First-principles data

Mn2CuCrO4F4 (Immm, #71); rVV10 (remark: doubtful: the cell isn't fully relaxed); atomic volume 11.0 Å³ per atom
Pt2MgSi2 (C2/m, #12); MACE-MPA-0 (machine-learned potential); atomic volume 16.7 Å³ per atom
Sc5Sb4S (I4/mmm, #139); PET-MAD-S 1.6 (machine-learned potential); atomic volume 24.1 Å³ per atom
Zn4Au3InNi8 (Immm, #71); r2SCAN meta-GGA; atomic volume 13.0 Å³ per atom
ZnCuO2 (P4/mmm); vdW-DF-C09; atomic volume 9.4 Å³ per atom
Al2Ga6P4Sb3As (Cm, #8); r2SCAN meta-GGA; atomic volume 23.6 Å³ per atom
Rb2CdZn2S4 (C2/m); r²SCAN+D4; atomic volume 24.1 Å³ per atom
Zn2In3 (P4/mbm); r²SCAN+SOC; atomic volume 21.8 Å³ per atom
MnCo4Ni8 (C2/m); r2SCAN meta-GGA; atomic volume 10.8 Å³ per atom
TiGeO4 (C2/m, #12); r2SCAN meta-GGA; atomic volume 10.9 Å³ per atom
PbGe3Sn8S8Te2Se2 (Cm, #8); DFT (PBEsol); atomic volume 24.6 Å³ per atom
Ag2CaSrO4 (P-1, #2); SevenNet-l3i5 (machine-learned potential); atomic volume 15.0 Å³ per atom
NbZr2 (P4/nmm, #129); r2SCAN meta-GGA; atomic volume 21.5 Å³ per atom
PdPtCuAl (Fmmm); HSE06 hybrid DFT; atomic volume 13.7 Å³ per atom
Al3PtRu2 (Cmmm, #65); PET-OMat-S (machine-learned potential); atomic volume 13.8 Å³ per atom
CuTiZr (P4/nmm, #129); PET-OMat-S (machine-learned potential); atomic volume 17.5 Å³ per atom
FeAl2V (Fmmm, #69); DFT (PBEsol); atomic volume 13.3 Å³ per atom
W3MoZr2O16 (P1, #1); DFT (PBEsol); atomic volume 12.7 Å³ per atom
CdVO3 (Pnma); HSE06 hybrid DFT; atomic volume 13.5 Å³ per atom [measured: volume = 13.39 Å³/atom (diffraction)]
Sr5CaNi3Si9 (Amm2); SevenNet-l3i5 (machine-learned potential); atomic volume 21.6 Å³ per atom
Zn3Sr2O5 (Immm, #71); HSE06 hybrid DFT; atomic volume 13.0 Å³ per atom
Pd2Co3Fe (P-3m1, #164); PET-OMat-S (machine-learned potential); atomic volume 12.7 Å³ per atom
M'-TaLuO4; r2SCAN meta-GGA; atomic volume 12.0 Å³ per atom [measured: volume = 11.92 Å³/atom (diffraction)]
CuSr2AsO (P21/m, #11); r2SCAN meta-GGA; atomic volume 21.2 Å³ per atom
Bi2SnSb (C2/m, #12); DFT (PBEsol); atomic volume 30.9 Å³ per atom
Cu2Ca6N4SO (I4/mmm, #139); MACE-MPA-0 (machine-learned potential); atomic volume 16.5 Å³ per atom
In4Ga (P-1); DFT (PBEsol); atomic volume 24.1 Å³ per atom
Pd8AuSn2 (C2/m); DFT (PBEsol); atomic volume 15.7 Å³ per atom
MoNbSe3Te (Pmn21, #31); rVV10; atomic volume 23.4 Å³ per atom
Cu3Ir2 (R-3m, #166); DFT (PBEsol); atomic volume 12.7 Å³ per atom
Zr8AlIn3 (Imm2); r2SCAN meta-GGA; atomic volume 21.9 Å³ per atom
Nb2Ta2Ti2C3 (C2/m, #12); DFT (PBEsol); atomic volume 13.4 Å³ per atom